{"formula": "trigonal selenium", "sg": "P3₁21", "case": "ε_biax = -1.5% in the (101̄0) plane", "xc": "vdW-DF2", "lowest optical phonon at the zone centre (negative if imaginary) [cm⁻¹]": 94.76}
{"formula": "Sr₂P₂O₇ (strontium diphosphate)", "sg": "C2/m", "xc": "HSE", "computed smallest direct gap [eV]": 7.015}
{"formula": "Ga₃AlSbAs₃", "sg": "Amm2", "xc": "r²SCAN", "remark": "doubtful: the gap is so narrow that the bands may be inverted", "mean electron mass [m_e]": 0.04}
{"formula": "TeO₂ (tellurium dioxide)", "sg": "Ima2", "xc": "GGA-PBEsol", "remark": "without LO-TO splitting", "top optical phonon [cm-1]": 754, "expt.": "TeO2 (alpha-TeO2 tetragonal, P41212): highest zone-centre phonon = 784 cm⁻¹ (single crystal, polarized Raman)"}
{"formula": "SrZn₂Y", "sg": "Fm3̄m", "xc": "r²SCAN", "volume [Å³/atom]": 25.4}
{"formula": "CsO (cesium peroxide)", "sg": "Immm", "xc": "LDA", "computed band gap [eV]": 1.67}
{"formula": "Nb₆TeSe", "sg": "Pm3̄", "xc": "r²SCAN", "energy of formation [eV/atom]": -0.21}
{"formula": "CaZnBr₂", "sg": "R3̄m", "xc": "MS-PBEl", "remark": "doubtful: it relaxed to a cell whose proportions differ from the given one's by over 8%", "mean electron mass [m_e]": 0.59}